We ran r²SCANh on AlB in P63/mmc and found that its net magnetization is 0.00 μB per atom.

We ran r²SCAN+rVV10 on K4Ge(P2S6)2 in C2/c and found that its calculated electronic band gap is 2.44 eV. Experimentally, K4Ge(P2S6)2 (monoclinic) has a band gap of 3.0 eV (single crystal).

When Na3Pb2Cl7 in C2/m is calculated with r²SCAN+rVV10, the net magnetization is 0.00 μB per atom.

We ran r²SCAN+rVV10 on LiCa2CuSb4 in P-4m2 and found that its cell volume per atom is 24.1 Å³ per atom.

We ran PBEsol on Na2PbSnF6 in R3 and found that its formation energy per atom is -2.44 eV/atom.

We ran r²SCAN+rVV10 on Ca2HgAs2 in Cmc2_1 and found that its cell volume per atom is 24.9 Å³ per atom.

When FeGaAs2 in I-42d is calculated with r2SCAN, the maximum local magnetic moment is 3.31 μ_B, the magnetisation μ0M is 0.00 T and the min(E_non-FM) − EFM is -380 meV per magnetic atom.

We ran r²SCAN, at 300 K with vibrations on monazite-type TbPO4 and found that its r2SCAN volume at 300 K including vibrational effects is 11.53 Å³ per atom. In the lab, TbPO4 (I41/amd) shows a volume of 12.13 Å³/atom (diffraction).

When LiSrAs in Pnma is calculated with r²SCAN+rVV10, the net magnetization is 0.00 μB per atom.

We ran r2SCAN on BaSrH3 in P-6m2 and found that its maximum local magnetic moment is 0.14 μ_B, its magnetisation μ0M is 0.12 T, its absolute DOS spin polarization at EF is 94 % and its min(E_non-FM) − EFM is 199 meV per magnetic atom.

When AuGa4 in Ccce is calculated with r2SCAN, the planar-surface αs is 19 %, the −ε1/ε2 at 633 nm is 0.65, the reflectance (633 nm) is 77 %, the daylight transmittance at a film thickness of 10 nm is 10 %, the difference in %R between polarizations (λ = 633 nm) is 4 points and the mean imaginary relative permittivity ε″ due to interband transitions in the 800–2500 nm range is 65.7.

When SmMn3Sb3 in Cmcm is calculated with r2SCAN, the mass density is 5.87 g/cc and the energy relative to competing phases is 125 meV/atom.

When Ca(SCN)2 in C2/c (gap: own, wavelength: 589, thickness: 500) is calculated with r²SCAN with independent particles and r²SCAN's gap, the ε∞ (IPA) is 4.28.

We ran HSE06 on Y4C2SeI2 in P-3m1 and found that its calculated lowest direct bandgap is 1.19 eV.

When scheelite LuVO4 is calculated with r2SCAN, the net magnetization is 0.00 μB per atom.

We ran HSE06 on Lu2O2Te in I4/mmm and found that its calculated lowest direct bandgap is 2.88 eV.

We ran phonons alone in PBEsol, at 300 K on pyrite-type RhSe2 and found that its electron mean free path at 300 K is 2.8 nm.

When Li6Ba2Au in Cmcm is calculated with r²SCAN+rVV10, the calculated electronic band gap is 0.00 eV.

When Ru2Os4B7H in P6_3/mmc is calculated with r2SCAN, the R(58.4 nm) from TDDFT is 40.8 %, the R(30.4 nm) from TDDFT is 1.73 %, the 1/α at 58.4 nm (TDDFT) is 4.7 nm and the 1/α at 30.4 nm (TDDFT) is 20.3 nm.

We ran HSE06 on LiZr3PO5 in P3m1 and found that its formation energy per atom is -2.81 eV/atom.

When Li2ScIn in Fm-3m is calculated with PBE, the cell volume per atom is 18.2 Å³ per atom.

We ran r2SCAN on Pd2Cu2H in P4/mmm and found that its mass density is 10.13 g/cc, its energy relative to competing phases is 19 meV/atom, its cohesion energy is 3.76 eV/atom and its Fermi-level density of states is 0.25 per eV per atom.

When CaPd2I6 in C2/m is calculated with r²SCAN, of the electrons alone, at long wavelengths, the double refraction is 1.048 and the refractive index is 2.639.

We ran r2SCAN on Mg2NCl in R-3m and found that its mass density is 2.90 g/cc.

When Ba5Ga in P4/mmm is calculated with r2SCAN, the net magnetization is 0.01 μB per atom.

When K3TeO4F in P-43m is calculated with r2SCAN, the cell volume per atom is 20.2 Å³ per atom.

When ZrSeS in P3m1 is calculated with r²SCAN+rVV10, the cell volume per atom is 24.2 Å³ per atom.

When Ba3Al4Ge4 in Immm is calculated with r2SCAN, the net magnetization is 0.00 μB per atom.

When RbTaB6O12 in R-3c is calculated with r²SCAN+rVV10, the mass density is 3.82 g/cc, the energy relative to competing phases is 33 meV/atom and the cohesion energy is 6.76 eV/atom.

We ran r2SCAN on LuGeF7 in P6_3/m and found that its formation energy per atom is -3.41 eV/atom.

We ran r2SCAN on RbH in P63/mmc (remark: without LO-TO splitting) and found that its highest phonon wavenumber at q = 0 (without LO–TO splitting) is 573 1/cm.

We ran r2SCAN on Gd3B2N4 in Immm (remark: the magnetic order is undecided) and found that its maximum local magnetic moment is 6.96 μ_B, its magnetisation μ0M is 0.00 T, its absolute DOS spin polarization at EF is 0.0 % and its min(E_non-FM) − EFM is -9 meV per magnetic atom.